Experiment gives GeO2 (P42/mnm) an electronic permittivity of 4.4 (along c). Experiment gives GeO2 (amorphous) a refractive index of 1.607 (at 589 nm). Experiment gives GeO2 (hexagonal, P3121) a size of the birefringence of 0.04. We ran r²SCAN shifted to the HSE06 gap on alpha-PbO2-type germania and found that its long-wavelength refractive index is 1.94, its high-frequency relative permittivity is 3.76, its n at 589 nm is 1.97, its long-wavelength birefringence is 0.040, its birefringence at 589 nm is 0.038 and its Abbe no. is 48.

When perovskite manganese metastannate (Pnma, #62) is calculated with r²SCAN+U shifted to the HSE06 gap, the long-wavelength refractive index is 2.01, the high-frequency relative permittivity is 4.05, the n at 589 nm is 2.06, the long-wavelength birefringence is 0.010, the birefringence at 589 nm is 0.008 and the direct-transition absorption onset at α = 1 × 10⁴ cm⁻¹ is 3.10 eV.

We ran r²SCAN+rVV10 shifted to the HSE06 gap on C15H17N3 (P-1) and found that its long-wavelength refractive index is 1.80, its high-frequency relative permittivity is 3.24, its n at 589 nm is 1.86, its long-wavelength birefringence is 0.269, its birefringence at 589 nm is 0.322 and its Abbe no. is 17.

When RuAlBa2O6 (Fm-3m, #225) is calculated with r²SCAN shifted to the HSE06 gap, the long-wavelength refractive index is 2.42, the high-frequency relative permittivity is 5.87, the n at 589 nm is 2.71, the direct-transition absorption onset at α = 1 × 10⁴ cm⁻¹ is 2.61 eV, the calculated excess of the optical onset over the energy gap is 0.61 eV and the direct-transition absorption onset at α = 10 × 10⁴ cm⁻¹ is 2.69 eV.

We ran r²SCAN+rVV10 shifted to the HSE06 gap on C6H18Cl4MnN2 (P21/c, #14) and found that its long-wavelength refractive index is 1.58, its high-frequency relative permittivity is 2.50, its n at 589 nm is 1.60, its long-wavelength birefringence is 0.022, its birefringence at 589 nm is 0.024 and its Abbe no. is 55.

We ran r²SCAN+rVV10 shifted to the HSE06 gap on K6BaBr8 (Fm-3m) and found that its long-wavelength refractive index is 1.62, its high-frequency relative permittivity is 2.61, its n at 589 nm is 1.64, its Abbe no. is 37, its direct-transition absorption onset at α = 1 × 10⁴ cm⁻¹ is 5.77 eV and its calculated excess of the optical onset over the energy gap is 0.01 eV.

We ran r²SCAN shifted to the HSE06 gap on ULi12N6 (R-3, #148) and found that its long-wavelength refractive index is 2.25, its high-frequency relative permittivity is 5.07, its n at 589 nm is 2.40, its long-wavelength birefringence is 0.042, its birefringence at 589 nm is 0.050 and its Abbe no. is 9.9.

When KMnOsO6 (P312) is calculated with r²SCAN shifted to the HSE06 gap, the long-wavelength refractive index is 2.36, the high-frequency relative permittivity is 5.55, the n at 589 nm is 2.58, the long-wavelength birefringence is 0.389, the birefringence at 589 nm is 0.527 and the direct-transition absorption onset at α = 1 × 10⁴ cm⁻¹ is 1.79 eV.

We ran r²SCAN+rVV10 shifted to the HSE06 gap on C12H24CdCl6N4O2 (P-1, #2) and found that its long-wavelength refractive index is 1.73, its high-frequency relative permittivity is 3.00, its n at 589 nm is 1.77, its long-wavelength birefringence is 0.175, its birefringence at 589 nm is 0.193 and its Abbe no. is 31.

When CS14 (R-3m, #166) is calculated with r²SCAN+rVV10 shifted to the HSE06 gap, the long-wavelength refractive index is 2.23, the high-frequency relative permittivity is 4.99, the n at 589 nm is 2.36, the long-wavelength birefringence is 0.115, the birefringence at 589 nm is 0.135 and the Abbe no. is 12.

When Ge2WF8 (P-1, #2) is calculated with r²SCAN+U+rVV10 shifted to the HSE06 gap, the long-wavelength refractive index is 1.72, the high-frequency relative permittivity is 2.96, the n at 589 nm is 1.76, the long-wavelength birefringence is 0.076, the birefringence at 589 nm is 0.089 and the direct-transition absorption onset at α = 1 × 10⁴ cm⁻¹ is 3.33 eV.

When CeNI (P4/nmm, #129) is calculated with r²SCAN shifted to the HSE06 gap with spin–orbit coupling, the long-wavelength refractive index is 2.74, the high-frequency relative permittivity is 7.51, the n at 589 nm is 3.41, the long-wavelength birefringence is 0.233, the birefringence at 589 nm is 0.452 and the direct-transition absorption onset at α = 1 × 10⁴ cm⁻¹ is 1.96 eV.

We ran r²SCAN shifted to the HSE06 gap on ScYLi2S4 (P2/m, #10) and found that its long-wavelength refractive index is 2.38, its high-frequency relative permittivity is 5.68, its n at 589 nm is 2.52, its long-wavelength birefringence is 0.114, its birefringence at 589 nm is 0.149 and its direct-transition absorption onset at α = 1 × 10⁴ cm⁻¹ is 3.71 eV.

We ran r²SCAN shifted to the HSE06 gap on SmKFr2F6 (Fm-3m, #225) (remark: 4f levels left out) and found that its long-wavelength refractive index is 1.51, its high-frequency relative permittivity is 2.28, its n at 589 nm is 1.52, its Abbe no. is 83, its direct-transition absorption onset at α = 1 × 10⁴ cm⁻¹ is 8.24 eV and its calculated excess of the optical onset over the energy gap is 0.07 eV.

When NpTlGeO5 (C2/c, #15) is calculated with r²SCAN shifted to the HSE06 gap, the long-wavelength refractive index is 2.08, the high-frequency relative permittivity is 4.32, the n at 589 nm is 2.16, the long-wavelength birefringence is 0.053, the birefringence at 589 nm is 0.052 and the direct-transition absorption onset at α = 1 × 10⁴ cm⁻¹ is 2.63 eV.

We ran r²SCAN shifted to the HSE06 gap on Zn2SiF8 (C2/m, #12) and found that its long-wavelength refractive index is 1.46, its high-frequency relative permittivity is 2.13, its n at 589 nm is 1.47, its long-wavelength birefringence is 0.013, its birefringence at 589 nm is 0.014 and its Abbe no. is 110.

We ran r²SCAN+rVV10 shifted to the HSE06 gap on BiEr2Na3Te6 (C2/m, #12) and found that its long-wavelength refractive index is 2.85, its high-frequency relative permittivity is 8.13, its n at 589 nm is 3.26, its long-wavelength birefringence is 0.207, its birefringence at 589 nm is 0.347 and its direct-transition absorption onset at α = 1 × 10⁴ cm⁻¹ is 2.81 eV.

We ran r²SCAN shifted to the HSE06 gap on CaEuCN2Cl2 (Cm, #8) and found that its long-wavelength refractive index is 1.81, its high-frequency relative permittivity is 3.29, its n at 589 nm is 1.86, its long-wavelength birefringence is 0.228, its birefringence at 589 nm is 0.246 and its Abbe no. is 21.

We ran r²SCAN+rVV10 shifted to the HSE06 gap on InAuLa2Te5 (Cmc21, #36) and found that its long-wavelength refractive index is 3.51, its high-frequency relative permittivity is 12.3, its n at 589 nm is 4.15, its long-wavelength birefringence is 0.158, its birefringence at 589 nm is 0.246 and its direct-transition absorption onset at α = 1 × 10⁴ cm⁻¹ is 0.97 eV.

When Na2CeYS4 (P2/m) is calculated with r²SCAN shifted to the HSE06 gap, the long-wavelength refractive index is 2.06, the high-frequency relative permittivity is 4.24, the n at 589 nm is 2.12, the long-wavelength birefringence is 0.103, the birefringence at 589 nm is 0.121 and the Abbe no. is 22.

We ran r²SCAN shifted to the HSE06 gap with spin–orbit coupling on K8Bi2Se (Immm) and found that its long-wavelength refractive index is 2.68, its high-frequency relative permittivity is 7.17, its n at 589 nm is 2.79, its long-wavelength birefringence is 0.029, its birefringence at 589 nm is 0.213 and its direct-transition absorption onset at α = 1 × 10⁴ cm⁻¹ is 0.59 eV.

When CrLiCs2H6 (P-3m1, #164) is calculated with r²SCAN shifted to the HSE06 gap, the long-wavelength refractive index is 1.71, the high-frequency relative permittivity is 2.92, the n at 589 nm is 1.74, the long-wavelength birefringence is 0.020, the birefringence at 589 nm is 0.024 and the Abbe no. is 30.

When BaPbHgO2I2 (Cm) is calculated with r²SCAN shifted to the HSE06 gap with spin–orbit coupling, the long-wavelength refractive index is 2.28, the high-frequency relative permittivity is 5.18, the n at 589 nm is 2.41, the long-wavelength birefringence is 0.103, the birefringence at 589 nm is 0.122 and the Abbe no. is 12.

We ran r²SCAN+U shifted to the HSE06 gap on KGdNiO3 (Cmcm) and found that its long-wavelength refractive index is 1.84, its high-frequency relative permittivity is 3.40, its n at 589 nm is 1.89, its long-wavelength birefringence is 0.160, its birefringence at 589 nm is 0.189 and its Abbe no. is 25.

When Sc2Te3 (P-1) is calculated with r²SCAN shifted to the HSE06 gap with spin–orbit coupling, the long-wavelength refractive index is 3.32, the high-frequency relative permittivity is 11.0, the n at 589 nm is 4.15, the long-wavelength birefringence is 0.051, the birefringence at 589 nm is 0.504 and the direct-transition absorption onset at α = 1 × 10⁴ cm⁻¹ is 1.01 eV.

When TlRbSbF5 (Cmcm, #63) is calculated with r²SCAN shifted to the HSE06 gap, the long-wavelength refractive index is 1.68, the high-frequency relative permittivity is 2.83, the n at 589 nm is 1.71, the long-wavelength birefringence is 0.039, the birefringence at 589 nm is 0.039 and the Abbe no. is 35.

When Ta2SrRb2O7 (I4/mmm, #139) is calculated with r²SCAN shifted to the HSE06 gap, the long-wavelength refractive index is 1.94, the high-frequency relative permittivity is 3.77, the n at 589 nm is 1.98, the long-wavelength birefringence is 0.051, the birefringence at 589 nm is 0.051 and the Abbe no. is 33.

When K3VP2O8 (P-3m1, #164) is calculated with r²SCAN+U shifted to the HSE06 gap, the long-wavelength refractive index is 1.67, the high-frequency relative permittivity is 2.78, the n at 589 nm is 1.69, the long-wavelength birefringence is 0.018, the birefringence at 589 nm is 0.024 and the Abbe no. is 36.

We ran r²SCAN+rVV10 shifted to the HSE06 gap on K3PrBi2Se6 (C2/m) and found that its long-wavelength refractive index is 2.71, its high-frequency relative permittivity is 7.35, its n at 589 nm is 3.04, its long-wavelength birefringence is 0.244, its birefringence at 589 nm is 0.384 and its direct-transition absorption onset at α = 1 × 10⁴ cm⁻¹ is 2.99 eV.

When MoMg2KF8 (C2/m, #12) is calculated with r²SCAN+U shifted to the HSE06 gap, the long-wavelength refractive index is 1.45, the high-frequency relative permittivity is 2.10, the n at 589 nm is 1.46, the long-wavelength birefringence is 0.006, the birefringence at 589 nm is 0.006 and the Abbe no. is 72.

We ran r²SCAN+rVV10 shifted to the HSE06 gap on antimony(III) phosphate (P21/m, #11) and found that its long-wavelength refractive index is 1.86, its high-frequency relative permittivity is 3.45, its n at 589 nm is 1.89, its long-wavelength birefringence is 0.108, its birefringence at 589 nm is 0.119 and its Abbe no. is 38.

We ran r²SCAN shifted to the HSE06 gap on UCs2O2F4 (C2/m, #12) and found that its long-wavelength refractive index is 1.59, its high-frequency relative permittivity is 2.54, its n at 589 nm is 1.61, its long-wavelength birefringence is 0.140, its birefringence at 589 nm is 0.145 and its Abbe no. is 64.